## LiCuAl2O4 (R-3m, rhombohedral), superlattice, 1/1 stacking
AM05 results
remark: doubtful: it includes the strain energy of another functional's geometry
formation energy per atom: -2.29 eV/atom

## Y2CoCuC (P4/mmm)
hybrid DFT (HSE06) results
density of states within about 0.2 eV of the Fermi energy: 0.291 states/eV per atom

## Al4PAsSb2 (Pmm2, orthorhombic)
PET-OMat-S (machine-learned potential) results
remark: without LO-TO splitting
highest-frequency Γ mode without LO–TO splitting: 386 cm⁻¹

## Sn2PbSiO8 (C2/m, monoclinic), with the lattice vectors of Sn2GeSiO8
MGGAC results
theoretical lowest direct band-gap energy E_dir: 2.548 eV

## scheelite-type SrMoO4 (I41/a), +3% biaxial strain in the (100) plane
DFT (r2SCAN) results
lowest Γ-point phonon frequency excluding acoustic modes (imaginary reported as negative): 92.04 cm⁻¹
⟨ε∞⟩: 3.380
direction-averaged n(0): 1.838
measured: unstrained SrMoO4 (I41/a): refractive index 1.91 (at 589 nm)

## Mg3Zn2O5 (R-3m, rhombohedral), at a pressure of 6 GPa
hybrid DFT (HSE06) results
theoretical lowest direct band-gap energy E_dir: 4.969 eV

## MnFeInGa (Pmmm), -3% biaxial strain in the (010) plane
DFT (r2SCAN) results
lowest Γ-point phonon frequency excluding acoustic modes (imaginary reported as negative): 107.8 cm⁻¹

## Pb2CdSnTe4 (P4mm, tetragonal), (110) in-plane biaxial strain of -2.4%
r2SCAN+SOC results
density of states within about 0.2 eV of the Fermi energy: 0.094 states/eV per atom
E_strained − E_unstrained: 14.54 meV per atom
average of the two in-plane principal stresses (tension taken as positive): -3.188 GPa

## Cs2Li2TiTe4 (C222, orthorhombic)
DFT (r2SCAN) results
volume per atom: 37.3 A^3/atom

## Pb2Sn2Se2STe (Cm)
hybrid DFT (HSE06) results
formation energy per atom: -0.44 eV/atom

## LiIrSe2 (P-3m1, trigonal)
TASK results
reciprocal of the direction-averaged inverse hole effective mass: 0.682 m_0

## MgZn2SeTe2 (P3m1, trigonal), +3.6% [0001] uniaxial strain, lateral dimensions fixed
SCAN0 results
theoretical lowest direct band-gap energy E_dir: 2.171 eV

## CuC2N2S2 (P-1, triclinic)
rVV10 results
theoretical band-gap energy: 0.41 eV
measured: band gap 1.3 eV (triclinic chain structure, powder, diffuse reflectance)

## NaKS (P4/nmm, tetragonal)
mBEEF results
electron effective mass m*: 0.35 m_0

## VClBr3 (Pmn21, orthorhombic), at a pressure of 4 GPa
r2SCAN+rVV10 results
highest spin moment of any atom: 0.979 μ_B

## SrZn2F6 (P-31m, trigonal)
r2SCAN+D3(BJ)-ATM results
theoretical band-gap energy: 5.39 eV

## Ag3SF (R3, rhombohedral)
hybrid DFT (HSE06) results
theoretical lowest direct band-gap energy E_dir: 1.730 eV

## HfTi2Fe6Sn3 (Immm, orthorhombic)
PET-OMat-S (machine-learned potential) results
volume per atom: 14.2 A^3/atom

## In5GaS8 (I-4), at 6 GPa
DFT (r2SCAN) results
lattice parameter a: 8.582 Å
cell length c: 7.593 Å
density: 5.346 g cm⁻³
average nearest-neighbor distance ⟨dNN⟩: 2.512 Å
shortest center-to-vertex distance in the In coordination polyhedron: 2.529 Å
longest In–neighbour distance in the first coordination sphere: 2.804 Å

## thortveitite-type scandium pyrogermanate (C2/m, monoclinic), (100) in-plane biaxial strain of +1.5%
DFT (r2SCAN) results
E_strained − E_unstrained: 3.567 meV per atom
average of the two in-plane principal stresses (tension taken as positive): 3.031 GPa

## InGa2Al2P5 (Cm, monoclinic)
DFT (PBEsol) results
compression modulus: 82 GPa

## CdPb2S3 (Immm, orthorhombic), with the lattice vectors of MgPb2S3
hybrid DFT (HSE06) results
theoretical lowest direct band-gap energy E_dir: 1.714 eV

## Ta5MoCN5 (P3m1, trigonal)
DFT (PBEsol) results
c33: 828.8 GPa
c44: 209.7 GPa
Poisson's ratio from the Hill-averaged bulk and shear moduli: 0.230
speed of sound (longitudinal, polycrystalline): 6.851 km s⁻¹
polycrystalline transverse sound velocity: 4.057 km s⁻¹
ΘD (elastic): 608.9 K

## cubic rhenium trioxide (Pm-3m, cubic)
DFT (PBEsol) results
electrical resistivity at 300 K: 5.2 uOhm cm
measured: resistivity 10 μΩ cm (300 K)

## Al4P2AsSb (P3m1, trigonal)
DFT (PBEsol) results
remark: doubtful
lattice contribution to the c-axis thermal conductivity at room temperature: 15.34 W/m-K

## defect chalcopyrite zinc thiogallate
DFT (PBEsol) results
theoretical lowest direct band-gap energy E_dir: 2.334 eV

## CaMgGa3 (I-4m2)
PET-OMat-S (machine-learned potential) results
c44: 31.60 GPa
Poisson's ratio from the Hill-averaged bulk and shear moduli: 0.247
speed of sound (longitudinal, polycrystalline): 4.526 km s⁻¹
polycrystalline transverse sound velocity: 2.624 km s⁻¹
ΘD (elastic): 312.7 K

## Ga3PSb2 (P3m1, trigonal), with the lattice vectors of Ga3PAs2
SCAN results
theoretical band-gap energy: 0.00 eV

## RuCuBi2O6 (R3, rhombohedral)
HISS results
remark: not the ground state
net magnetic moment μ: 0.30 Bohr magnetons per atom

## MoSi2-type AlAu2
WC results
theoretical band-gap energy: 0.00 eV
measured: AlAu2 (phase not stated): band gap 0 eV (metallic, no gap)

## FeRh2In (P4/mmm, tetragonal), -1.5% [100] uniaxial strain
r2SCAN+rVV10 results
volume per atom: 14.8 A^3/atom

## Nb4CuGa (I422)
hybrid DFT (HSE06) results
density of states within about 0.2 eV of the Fermi energy: 0.586 states/eV per atom
polycrystalline shear modulus in the Voigt-Reuss-Hill approximation: 99.23 GPa
Hill Young's modulus EH: 252.7 GPa
c11: 278.0 GPa
c12: 150.6 GPa
c13: 122.7 GPa